Calculated properties

SnAlSe (P4/nmm) by GGA-PBEsol => mean atomic volume 23.2 Å3/atom
NiAuAgIn2 (P3m1) by LDA => mean atomic volume 18.1 Å3/atom
Sr2AlVO6 (Fm-3m) by GGA-PBEsol => mean atomic volume 10.8 Å3/atom
MnFe2 intermetallic (#63), (100) plane strained biaxially by -2.4% by PET-OMat-S (machine-learned potential) => mean atomic volume 10.0 Å3/atom
Br1 Cl2 Nb1 O1 (#12), pressurized to 8 GPa by rVV10 => mean atomic volume 19.7 Å3/atom
Ba2RuRhGe2 (P-4m2), -1% uniaxial strain along [100] by HSE => mean atomic volume 29.1 Å3/atom
ordered CsVTe0.5S0.5Se2 (#1) by r²SCAN => mean atomic volume 32.3 Å3/atom
Ba2 Cu1 O6 Te1 (#139) by HSE => mean atomic volume 13.6 Å3/atom; vs experimental value: Ba2 Cu1 O6 Te1 (I4/m): volume 13.50 Å³/atom (diffraction)
ZrSe2 (R-3m) by GFN1-xTB (tight binding) (remark: doubtful: it relaxed to a cell whose proportions differ from the given one's by over 8%) => mean atomic volume 24.5 Å3/atom
strontium nickel ruthenium germanide (SrNiRuGe2) (#119), (001) plane strained biaxially by -1.5% by rMS-RPBEl => mean atomic volume 18.4 Å3/atom
ordered BaMg0.5Cd0.5Ga3 (#21) by PET-OMAD-S (machine-learned potential) => mean atomic volume 23.0 Å3/atom
potassium calcium tin sulfide (K2CaSn2S4) (#12), (100) plane strained biaxially by +1.2% by r²SCAN => mean atomic volume 31.2 Å3/atom
TaPtAl intermetallic (#74) by HSEsol => mean atomic volume 15.2 Å3/atom
zirconium titanium zinc silicide (Zr3Ti3Zn2Si) (#189) by r²SCAN+SOC => mean atomic volume 18.1 Å3/atom
Be1 Cd2 S1 Te2 (#186) by r²SCAN => mean atomic volume 27.6 Å3/atom
PdAu4Sn intermetallic (#2) by SevenNet-l3i5 (machine-learned potential) => mean atomic volume 18.5 Å3/atom
ordered Hf0.5Zr0.5O2 (#119) by PET-MAD-S 1.6 (machine-learned potential) => mean atomic volume 14.2 Å3/atom
C2 Si1 Ti1 (#8) by PET-OMAD-S (machine-learned potential) => mean atomic volume 11.6 Å3/atom
Mn4Ni4BiSb3 (P-43m) by PET-OMat-S (machine-learned potential) => mean atomic volume 17.6 Å3/atom
cesium lithium antimonide (CsLi2Sb) (#59) by GGA-PBEsol => mean atomic volume 30.7 Å3/atom
Ge (Cmcm) by GGA-PBEsol => mean atomic volume 24.6 Å3/atom; vs experimental value: Ge (Fd-3m): volume 22.63 Å³/atom (298 K, diffraction)
Zr2FeZn (P4/mmm) by HSE => mean atomic volume 18.2 Å3/atom
TaCuNi intermetallic (#194) by PET-OMat-S (machine-learned potential) => mean atomic volume 13.7 Å3/atom
Sc2AuGa3 intermetallic (#156) by HISS => mean atomic volume 18.2 Å3/atom